Sn3In (space group I-42d) / rVV10 / ΔEf 0.03 eV atom⁻¹
AlAgRhTi (space group I-4m2) / LDA / ΔEf -0.39 eV atom⁻¹
Cu4TiSc (space group P4/mmm) / LDA (remark: doubtful: it includes the strain energy of another functional's geometry) / ΔEf -0.18 eV atom⁻¹
U3Si (space group I4/mmm) / MACE-MPA-0 (machine-learned potential) / ΔEf -0.23 eV atom⁻¹ [experiment: U3Si (I4/mcm): formation enthalpy = -100 kJ/mol, or -0.27 eV/atom (fluorine bomb calorimetry)]
Cr3ZrHf2N6 (space group P-62m) / PET-OMat-S (machine-learned potential) / ΔEf -0.84 eV atom⁻¹
fluorite-type PbO2 / MACE-MPA-0 (machine-learned potential) (remark: doubtful: it includes the strain energy of another functional's geometry) / ΔEf -0.92 eV atom⁻¹ [experiment: PbO2 (plattnerite, P42/mnm): formation enthalpy = -277.4 kJ/mol (298.15 K)]
VSn3S4Te4 (space group P3m1) / r2SCAN+rVV10 / ΔEf -0.38 eV atom⁻¹
Ni7PtCuMn3 (space group Pmmm) / BEEF-vdW / ΔEf -0.15 eV atom⁻¹
La5InSe4 (space group I4/m) / SG4 / ΔEf -1.68 eV atom⁻¹
MoPt2Se3Te3 (space group P3m1) / r2SCAN+rVV10 / ΔEf -0.30 eV atom⁻¹
ordered Zn0.5Mg0.5Se (space group P1) / PBEsol / ΔEf -0.92 eV atom⁻¹
SnGa2PtO6 (space group R3) / MACE-MPA-0 (machine-learned potential) / ΔEf -1.36 eV atom⁻¹